Computed values

1. ScTi6Ta (P-6m2): GGA-PBE heat of formation 0.05 eV/atom
2. BaCo2Bi2O (P4/mmm), -0.75% biaxial strain in the (001) plane: GGA-PBEsol density of electronic states g(E) within roughly 0.2 eV on either side of the Fermi level 1.083 states/eV per atom, spin polarisation near the Fermi level -29.26 %, max. atomic spin moment m_s 1.346 μB
3. L12 MnZn3 (Pm-3m), opposite spins on successive (001) layers: GGA-PBEsol density of electronic states g(E) within roughly 0.4 eV on either side of the Fermi level 0.429 states/eV per atom, max. atomic spin moment m_s 2.932 μB [experiment: MnZn3 (α): ordered moment 2.5 μB (for Mn, neutron diffraction)]
4. Sr2Ca2As2O (Cmm2): GGA-PBEsol calculated band gap 1.11 eV
5. MnCoNiGe (F-43m): LDA density of electronic states g(E) within roughly 0.2 eV on either side of the Fermi level 0.965 states/eV per atom, mean Fermi velocity ⟨v_F⟩ 2.814 10⁵ m/s, spin polarisation near the Fermi level -41.42 %, max. atomic spin moment m_s 3.053 μB
6. YSc2Al2N5 (R3m): PET-OMat-S (machine-learned potential) arithmetic mean of the Voigt and Reuss shear moduli 118.4 GPa, Hill Young's modulus E_H 296.2 GPa, C11 377.6 GPa, C12 127.1 GPa, C13 85.50 GPa, C33 431.9 GPa
7. GeFe2O4 (Fd-3m), +1.5% biaxial strain in the (111) plane, other dimensions held: GGA-PBEsol density of electronic states g(E) within roughly 0.4 eV on either side of the Fermi level 0.471 states/eV per atom, spin polarisation near the Fermi level -98.24 %, max. atomic spin moment m_s 3.418 μB, E_strain 5.759 meV per atom [experiment: GeFe2O4 (Fd-3m): ordered moment 3 μB (for Fe, give or take 0.1, in a non-coplanar order with six propagation vectors, by neutron diffraction, on a single crystal)]
8. Ti3Ta2VN6 (Amm2): PET-OMat-S (machine-learned potential) K_0 290 GPa
9. Ag11CuSn4 (Pmm2), biaxially strained by +1.2% in the (001) plane: GGA-PBE calculated band gap 0.00 eV
10. InY2AlN4 (P3m1), (0001) in-plane biaxial strain of +1%, no out-of-plane cell relaxation: GGA-PBEsol (remark: doubtful) orientationally averaged effective hole mass (harmonic average) 1.868 mₑ
11. KSnAsCl2 (P-6m2): PET-OMat-S (machine-learned potential) (remark: without LO-TO splitting) top zone-centre optical mode 211 cm-1
12. In2GaAs3 (P3m1): GGA-PBEsol mean atomic volume 26.4 Å^3/atom
13. CsRbYTlCl6 (F-43m), constrained to the CsRbScTlCl6 lattice: rev-vdW-DF2 calculated E_g^dir 3.605 eV
14. HfSi2CGe2 (Cm): r²SCAN mean atomic volume 17.8 Å^3/atom
15. B-Ta2O5: r²SCAN shortest interatomic distance involving Ta 1.843 Å
16. Al2NP (P-4m2): LDA D_calc 2.833 g/cm3, nearest-neighbor distance averaged over all atoms 2.046 Å, unit-cell edge length a 3.455 Å, cell length c 4.858 Å, mean distance d_avg of the 4 nearest atoms from the Al site 2.124 Å